Computed values

r²SCAN gives h-ZrRuP in P-62m a volume per atom of 15 A^3/atom.
GGA-PBEsol gives GeB5O7F3 in Cc, #9 a volume per atom of 11 A^3/atom.
r²SCAN predicts that AgLiSe in F-43m, #216 has a volume per atom of 20 A^3/atom.
r²SCAN+rVV10 gives LaKSe2 in R-3m, #166 a volume per atom of 32 A^3/atom.
r²SCAN+rVV10 gives NaCuTe in P63/mmc a volume per atom of 23 A^3/atom. When NaCuTe (P4/nmm) is measured, the volume is 22.73 Å³/atom (diffraction).
r²SCAN predicts that Li2GeS3 in Cmc21, #36 has a volume per atom of 20 A^3/atom.
r²SCAN predicts that Ta2InS4 in Pmm2, #25 has a volume per atom of 22 A^3/atom.
r²SCAN predicts that Ag3Sb in Pmm2, #25 has a volume per atom of 20 A^3/atom. As measured, it has a volume of 18.93 Å³/atom (diffraction).
r²SCAN predicts that Pb2GeF8 in C2/m, #12 has a volume per atom of 16 A^3/atom.
HSE06+D3 gives ScAgP2Se6 in P-31c, #163 a volume per atom of 23 A^3/atom.
r²SCAN+rVV10 gives In2ZrLa5 in P4/mmm, #123 a volume per atom of 30 A^3/atom.
r²SCAN+rVV10 gives SnNaP in R3m, #160 a volume per atom of 26 A^3/atom.
r²SCAN+rVV10 gives AcBr3 in P63/m, #176 a volume per atom of 33 A^3/atom. Experimentally, it has a volume of 33.06 Å³/atom (diffraction).
r²SCAN+rVV10 gives Ba2Pt in Fm-3m a volume per atom of 36 A^3/atom.
r²SCAN predicts that K2NaNbO4 in Amm2 has a volume per atom of 17 A^3/atom.
r²SCAN+D3 gives BaPtCl5 in P-4m2 a volume per atom of 31 A^3/atom.
r²SCAN predicts that LiReGa2 in Fm-3m has a volume per atom of 14 A^3/atom.
HSE predicts that ScMg4PS4 in Cmmm, #65 has a volume per atom of 18 A^3/atom.
r²SCAN+rVV10 predicts that CrMgO4 in Cmcm, #63 has a volume per atom of 12 A^3/atom. In experiments on it, the volume is 11.78 Å³/atom (diffraction).
r²SCAN gives GaCsS3 in Cc, #9 a volume per atom of 30 A^3/atom.
r²SCAN gives Y4As3Se in Pm-3m, #221 a volume per atom of 24 A^3/atom.
r²SCAN+rVV10 gives B3 BeSe a volume per atom of 17 A^3/atom.
r²SCAN predicts that U2Tl2O7 in C2/m, #12 has a volume per atom of 18 A^3/atom.
r²SCAN gives ZrSeS in F-43m, #216 a volume per atom of 25 A^3/atom.